{"compound": "Rb2KScCl6", "space_group": "Fm-3m, No. 225", "method": "HSE06", "calculated smallest direct band-gap energy E_g,dir [eV]": 5.71}
{"compound": "KNaMg2H6", "space_group": "Pmma", "method": "PBEsol", "calculated smallest direct band-gap energy E_g,dir [eV]": 2.57}
{"compound": "Ba2OSe", "space_group": "P4/nmm, No. 129", "method": "HSE06+D3", "calculated smallest direct band-gap energy E_g,dir [eV]": 2.98, "mass per unit volume [g/cm^3]": 5.48, "E_hull (compound itself excluded from the hull) [meV atom⁻¹]": 38}
{"compound": "Rb3TeO4F", "space_group": "P-43m, No. 215", "method": "HSE06", "calculated smallest direct band-gap energy E_g,dir [eV]": 5.10}
{"compound": "GaO", "space_group": "Imm2, No. 44", "method": "HSE06", "calculated smallest direct band-gap energy E_g,dir [eV]": 2.97}
{"compound": "Pb3(AsO4)2", "space_group": "P2_1/c, No. 14", "method": "HSE06", "calculated smallest direct band-gap energy E_g,dir [eV]": 4.76, "calculated electronic band gap E_g with SOC included [eV]": 4.39}
{"compound": "Tl2PbBi2O6", "space_group": "P-3, No. 147", "method": "HSE06", "calculated smallest direct band-gap energy E_g,dir [eV]": 2.47}
{"compound": "Mn3GeSeS3", "space_group": "R3m, No. 160", "method": "HSE06", "calculated smallest direct band-gap energy E_g,dir [eV]": 0.53}
{"compound": "BiTaO4", "space_group": "P2/c, No. 13", "method": "HSE06", "calculated smallest direct band-gap energy E_g,dir [eV]": 3.97, "calculated electronic band gap E_g with SOC included [eV]": 3.20, "mass per unit volume [g/cm^3]": 9.44, "E_hull (compound itself excluded from the hull) [meV atom⁻¹]": 35, "measured": "BiTaO4 (P-1): band gap 2.77 eV (powder, UV-visible diffuse reflectance); BiTaO4 (phase not stated): band gap 2.6 eV, density 9.149 g/cm³ (from XRD lattice parameters)"}
{"compound": "Cr2(CN2)3", "space_group": "R-3c, No. 167", "method": "HSE06", "calculated smallest direct band-gap energy E_g,dir [eV]": 3.07}
{"compound": "Si(OH)2F2", "space_group": "P2_1/c, No. 14", "method": "HSE06", "calculated smallest direct band-gap energy E_g,dir [eV]": 8.30}
{"compound": "LiPSe2", "space_group": "Pc, No. 7", "method": "HSE06", "calculated smallest direct band-gap energy E_g,dir [eV]": 1.26}
{"compound": "CsSiBr3", "space_group": "R-3m", "method": "r2SCAN+rVV10", "calculated smallest direct band-gap energy E_g,dir [eV]": 3.16}
{"compound": "Cs2LiInCl6", "space_group": "Fm-3m, No. 225", "method": "HSE06", "calculated smallest direct band-gap energy E_g,dir [eV]": 4.33}
{"compound": "SrHgSbH", "space_group": "P3m1, No. 156", "method": "HSE06", "calculated smallest direct band-gap energy E_g,dir [eV]": 0.79}
{"compound": "NbVO5", "space_group": "P21/m", "method": "r2SCAN+D4", "calculated smallest direct band-gap energy E_g,dir [eV]": 2.32}
{"compound": "MoSeS", "space_group": "P-3m1", "method": "HSE06+D3", "calculated smallest direct band-gap energy E_g,dir [eV]": 2.15, "mass per unit volume [g/cm^3]": 6.47, "E_hull (compound itself excluded from the hull) [meV atom⁻¹]": 10}
{"compound": "Ba2MoO5", "space_group": "P4mm, No. 99", "method": "HSE06", "calculated smallest direct band-gap energy E_g,dir [eV]": 4.12}
{"compound": "Rb2NaSc(BO3)2", "space_group": "P-3m1", "method": "HSE06", "calculated smallest direct band-gap energy E_g,dir [eV]": 5.62, "mass per unit volume [g/cm^3]": 3.81, "E_hull (compound itself excluded from the hull) [meV atom⁻¹]": 45}
{"compound": "AgBeF3", "space_group": "Cmc21", "method": "HSE06", "calculated smallest direct band-gap energy E_g,dir [eV]": 3.88}
{"compound": "K2Zn(N3)4", "space_group": "P-4, No. 81", "method": "HSE06", "calculated smallest direct band-gap energy E_g,dir [eV]": 5.33}
{"compound": "ordered Ba0.5Sr0.5ThN2", "space_group": "P6_3/mmc, No. 194", "method": "HSE06", "calculated smallest direct band-gap energy E_g,dir [eV]": 1.67, "calculated electronic band gap E_g with SOC included [eV]": 1.37}
{"compound": "BaPtSe", "space_group": "Cmcm, No. 63", "method": "HSE06", "calculated smallest direct band-gap energy E_g,dir [eV]": 0.95, "mass per unit volume [g/cm^3]": 7.85, "E_hull (compound itself excluded from the hull) [meV atom⁻¹]": 190}
{"compound": "KSn3SbTe5", "space_group": "R-3m, No. 166", "method": "HSE06", "calculated smallest direct band-gap energy E_g,dir [eV]": 0.38}